{"formula": "Ba₂SrTi₃O₉", "sg": "P4/mmm", "case": "+1% uniaxial deformation along [001]", "xc": "MACE-MPA-0 (machine-learned potential)", "volume per atom [Å³/atom]": 12.9}
{"formula": "CaAl₂ZrO₆", "sg": "R32", "xc": "rigid-ion Morse (force field)", "volume per atom [Å³/atom]": 9.9}
{"formula": "SnSi₃Ge₄", "sg": "Amm2", "case": "(010)-plane biaxial strain: -3%", "xc": "GFN1-xTB (tight binding)", "volume per atom [Å³/atom]": 23.3}
{"formula": "ScInSi₂O₇", "sg": "C2/m", "xc": "SevenNet-0 (machine-learned potential)", "volume per atom [Å³/atom]": 12.1}
{"formula": "Ba₂TiVS₆", "sg": "P3̄m1", "case": "(0001)-plane biaxial strain: +1.5%", "xc": "GGA-PBEsol", "volume per atom [Å³/atom]": 22.0}
{"formula": "Hf5N5O2", "sg": "C2/m", "xc": "MACE-MPA-0 (machine-learned potential)", "volume per atom [Å³/atom]": 11.6}
{"formula": "TiNbN₂", "sg": "P3m1", "xc": "GGA-PBE", "volume per atom [Å³/atom]": 12.7}
{"formula": "Au3Ag4In5", "sg": "Cm", "case": "-1.5% biaxial strain in the (010) plane", "xc": "SevenNet-0 (machine-learned potential)", "volume per atom [Å³/atom]": 20.8}
{"formula": "Pb₃P₂As₄I₄", "sg": "P3m1", "xc": "PET-OMAD-S (machine-learned potential)", "volume per atom [Å³/atom]": 33.9}
{"formula": "Li₃Ga₂", "sg": "R3̄m", "xc": "GGA-PBE", "volume per atom [Å³/atom]": 15.2, "measured": "volume 15.30 Å³/atom (diffraction)"}
{"formula": "CaMg7Ge4", "sg": "P-43m", "xc": "GGA-PBE", "volume per atom [Å³/atom]": 23.1}
{"formula": "PtBi2", "sg": "P-3m1", "case": "started as C2/m", "xc": "SevenNet-l3i5 (machine-learned potential)", "volume per atom [Å³/atom]": 27.8, "measured": "PtBi2 (Pa-3): volume 25.08 Å³/atom (diffraction)"}
{"formula": "Ni2GaBi", "sg": "Pmc21", "xc": "LDA", "volume per atom [Å³/atom]": 15.5}
{"formula": "Na₂CoCrO₄", "sg": "P3̄m1", "xc": "GGA-PBE", "volume per atom [Å³/atom]": 10.1}
{"formula": "cubic double perovskite Ba₂AgO₆I", "case": "at 9 GPa", "xc": "MACE-MPA-0 (machine-learned potential)", "volume per atom [Å³/atom]": 14.5}
{"formula": "Ag2TaNbO6", "sg": "R3", "xc": "GGA-PBE", "volume per atom [Å³/atom]": 12.5}
{"formula": "Cs4SeS4", "sg": "P-43m", "xc": "GGA-PBEsol", "volume per atom [Å³/atom]": 36.8}
{"formula": "Hg₂ZnSTe₂", "sg": "P3m1", "xc": "PET-OMat-S (machine-learned potential)", "volume per atom [Å³/atom]": 31.2}
{"formula": "MgZn₄O₅", "sg": "I4̄m2", "case": "(100)-plane biaxial strain: -3%", "xc": "GGA-PBE", "volume per atom [Å³/atom]": 11.9}
{"formula": "SnSiGe₂", "sg": "I4̄2d", "case": "(001)-plane biaxial strain: -3%", "xc": "PET-MAD-S 1.6 (machine-learned potential)", "volume per atom [Å³/atom]": 23.9}
{"formula": "CdZn₂Sn", "sg": "F4̄3m", "xc": "PET-OMat-S (machine-learned potential)", "volume per atom [Å³/atom]": 21.4}
{"formula": "AlGa", "sg": "P4/mmm", "case": "at 8 GPa", "xc": "GGA-PBE", "volume per atom [Å³/atom]": 15.9}
{"formula": "NbSn₂", "sg": "Fddd", "case": "+0.5% uniaxial deformation along [010]", "xc": "LDA", "volume per atom [Å³/atom]": 21.5, "measured": "unstrained NbSn2 (Fddd): volume 22.19 Å³/atom (diffraction)"}
{"formula": "ferroelectric orthorhombic HfO₂", "case": "(010)-plane biaxial strain: +2.4%", "xc": "GGA-PBEsol", "volume per atom [Å³/atom]": 11.2, "measured": "unstrained HfO2 (P21/c): volume 11.53 Å³/atom (diffraction)"}
{"formula": "In₄AlN₃As₂", "sg": "R3m", "xc": "LAK", "volume per atom [Å³/atom]": 19.7}
{"formula": "NaRbSn₂I₆", "sg": "P4/mmm", "xc": "PET-OMat-S (machine-learned potential)", "volume per atom [Å³/atom]": 48.9}
{"formula": "La₂CuAl", "sg": "P4/mmm", "xc": "GGA-PBE", "volume per atom [Å³/atom]": 26.0}
{"formula": "WMoSe₆", "sg": "P4mm", "xc": "GGA-PBEsol", "volume per atom [Å³/atom]": 32.9}
{"formula": "Sn3SiO8", "sg": "Cmmm", "xc": "PBE+D3(BJ)", "volume per atom [Å³/atom]": 11.3}
{"formula": "In4GaAl2P7", "sg": "R3m", "case": "at 2 GPa", "xc": "GFN1-xTB (tight binding)", "volume per atom [Å³/atom]": 23.5}
{"formula": "Nb₂CuAl", "sg": "Pmmm", "case": "(001)-plane biaxial strain: +0.5%", "xc": "r²SCAN", "volume per atom [Å³/atom]": 15.8}
{"formula": "Li₃BiS₃", "sg": "R3c", "case": "at 20 GPa", "xc": "MACE-MPA-0 (machine-learned potential)", "volume per atom [Å³/atom]": 14.2}